DFT results

KRbCu2ZrTe4 (P2, No. 3) by GGA-PBEsol (remark: doubtful) → static dielectric constant 10.6
Li3SbS4 (P-43m, No. 215), +1% (001) biaxial strain by GGA-PBEsol (remark: doubtful) → static dielectric constant 7.1
Rb2PdS2 (Immm), -0.5% uniaxial strain along [100] by GGA-PBEsol → static dielectric constant 9.3
orthorhombic ZnSiN2 (Pna21, No. 33), (001)-plane biaxial strain: +1%, cell clamped out of plane by r²SCAN → static dielectric constant 9.7
Rb2LiTcO4 (I-4, No. 82) by GGA-PBEsol (remark: doubtful) → static dielectric constant 10.3
CaV2O6 (C2/m, No. 12), (001)-plane biaxial strain: -4.5%, cell clamped out of plane by GGA-PBEsol → static dielectric constant 9.9; vs lab value: unstrained CaV2O6 (monoclinic, C2/m): static permittivity = 10.2 (ceramic, microwave frequency, 95.5% dense)
Ga3AlPAs3 (Pmm2, No. 25), +1% (001) biaxial strain by r²SCAN → static dielectric constant 12.3
titanite-type CaGe2O5 (C2/c), +2% biaxial strain in the (001) plane, other dimensions held by GGA-PBEsol → static dielectric constant 13.0; vs lab value: unstrained CaGe2O5 (phase not stated): static permittivity = 10.9 (ceramic, at 10 GHz)
Rb2Cu2SSe (Amm2, No. 38) by r2SCAN+D3(BJ)-ATM → static dielectric constant 6.8
LuSe2 (C2/m, No. 12) by r²SCAN → static dielectric constant 12.6
NaInSTe (Cc) by r²SCAN → static dielectric constant 8.5
Ba2LaNbO6 (C2/m, No. 12) by r2SCAN+D3(BJ) → static dielectric constant 44.4; vs lab value: static permittivity = 45 (Hakki-Coleman resonator)
CsVOCl4 (C2) by GGA-PBEsol (remark: doubtful) → static dielectric constant 6.8
PtSiS (Pca21, No. 29), pressurized to 10 GPa by r²SCAN → static dielectric constant 16.7
Rb2KTeH (P4/mmm, No. 123) by r2SCAN+D3(BJ)-ATM → static dielectric constant 10.2
HgF2 (Pnma, No. 62) by GGA-PBEsol (remark: doubtful) → static dielectric constant 16.8
BaTaNO2 (P4mm, No. 99) by r²SCAN → static dielectric constant 32.6; vs lab value: BaTaNO2 (alloy, Pm-3m): static permittivity = 220 (film, low-frequency dielectric measurement)
B4PAsSb2 (Amm2, No. 38) by GGA-PBEsol (remark: doubtful) → static dielectric constant 11.4
Sc5CuS8 (F-43m, No. 216) by GGA-PBEsol (remark: doubtful) → static dielectric constant 16.5
MgSc2GeO6 (R3, No. 146) by GGA-PBEsol → static dielectric constant 15.5
ScC3O6H3 (R3m, No. 160) by GGA-PBEsol → static dielectric constant 10.7
CsLiSeO4 (F-43m, No. 216) by AM05 → static dielectric constant 8.0
RbKS5 (Cm, No. 8) by GGA-PBEsol → static dielectric constant 6.3
KBiO2 (C2/c, No. 15), +3% (010) biaxial strain by r²SCAN → static dielectric constant 16.5